crystal  space group  system  theory  remark  result  measured
orthorhombic lanthanum orthotantalate  -  +2% [010] uniaxial strain  r²SCAN  -  volume 13.9 Å³/atom  unstrained LaTaO4 (Cmc21): volume 13.61 Å³/atom (diffraction)
Ta3Mn2  R-3m  -  HSE  -  calculated band gap 0.00 eV  -
PtZrGe  P6_3mc, no. 186  -  PET-OMat-S (machine-learned potential)  -  energy of formation -0.95 eV/atom  -
GaTlMg2Li2O6  C2, no. 5  under biaxial strain of +0.75% in the (001) plane  r²SCAN  -  energy relative to the unstrained cell 1.028 meV/atom; mean in-plane stress, positive in tension 2.195 GPa  -
Ni4PdCo  Cmmm, no. 65  biaxially strained by +2.25% in the (001) plane, cell otherwise fixed  HSE  doubtful: the cell isn't fully relaxed  net moment 1.02 μB/atom  -
CdNaAgSiS4  I-4, no. 82  -  r²SCAN  -  hole mass (harmonic mean over directions) 1.264 m_e  -
GaPt2CaSr  Imm2, no. 44  biaxially strained by -1.5% in the (010) plane, cell otherwise fixed  r²SCAN  -  lowest optical phonon at the zone centre (negative if imaginary) 87.59 cm⁻¹  -
Ga2CS  I-42d, no. 122  in the Al2CS lattice  DD-r²SCANH  -  calculated band gap 2.74 eV  -
In2Pb2O5  P4/mmm, no. 123  -  GGA-PBEsol  -  lowest optical phonon at the zone centre (negative if imaginary) -165.0 cm⁻¹  -
Ti2RhPtGa2  P-6m2  -  PBEsol+DMFT  -  largest lasting moment of a d shell in the paramagnet 0.185 μB; largest instantaneous moment of a d shell 1.606 μB; mass enhancement of the quasiparticles 1.168  -
Cd6S5Se  P3m1  -  r²SCAN  -  energy of formation -0.81 eV/atom  -
HfTiSn4  I422  -  GGA-PBEsol  -  density of states within about 0.4 eV of the Fermi level 0.747 states/eV per atom  -
AuCuLu10  I4/mmm, no. 139  +2.4% [001] uniaxial strain  PET-OMAD-S (machine-learned potential)  -  volume 25.1 Å³/atom  -
GaRh6Hf  P4/mmm, no. 123  -  rev-vdW-DF2  -  energy of formation -0.53 eV/atom  -
FeCrTa2  Fm-3m, no. 225  biaxially strained by +3% in the (001) plane, cell otherwise fixed  HSE  without LO-TO splitting  top optical phonon 307 cm-1  -
TaTiCN  R3m  -  GGA-PBEsol  -  density of states within about 0.2 eV of the Fermi level 0.327 states/eV per atom; mean Fermi velocity 6.841 10⁵ m/s; Drude plasma energy (mean over directions) 6.842 eV; Drude plasma energy (in the basal plane) 7.454 eV; Drude plasma energy (along c) 5.415 eV; resistivity times mean free path, ρλ (mean over directions) 8.207 10⁻¹⁶ Ω m²  -
PdSrH4  Immm, no. 71  -  GGA-PBEsol  -  transverse speed of sound in a polycrystal 1.982 km/s; elastic Debye temperature 289.4 K  -
AlGaSe5  I-4  -  LDA  -  volume 23.3 Å³/atom  -
ordered Ga0.25Al0.75P0.25Sb0.75  Pm, no. 6  -  GGA-PBEsol  -  calculated band gap 0.50 eV  -
L12 Ni3Mn  Pm-3m, no. 221  under biaxial strain of +1.6% in the (001) plane  TM  -  net moment 1.29 μB/atom  unstrained Ni3Mn (Cu3Au type, Pm-3m): saturation moment per atom 1.1 μB (0 K, ordered)
wurtzite gallium monophosphide  -  under biaxial strain of -2.25% in the (11-20) plane  DD-RSH-CAM  -  calculated band gap 1.72 eV  GaP (P63mc): band gap 2.19 eV (nanostructure, film, 10 K, photoluminescence excitation)
osmium tetraphosphide (OsP4)  C222_1, no. 20  -  LDA  -  energy of formation -0.43 eV/atom  -
Cu2Sb-type manganese aluminum germanide  P4/nmm, no. 129  at 5 GPa  r²SCAN  -  density of states within about 0.2 eV of the Fermi level 0.302 states/eV per atom; spin polarisation near the Fermi level 43.55 %; largest spin moment on one atom 2.492 μB  MnAlGe (P4/nmm) at ambient pressure: ordered moment 1.4 μB (powder, for Mn, neutron diffraction)
Ag5Co  Cmmm, no. 65  -  GGA-PBEsol  not the ground state  net moment 0.26 μB/atom  -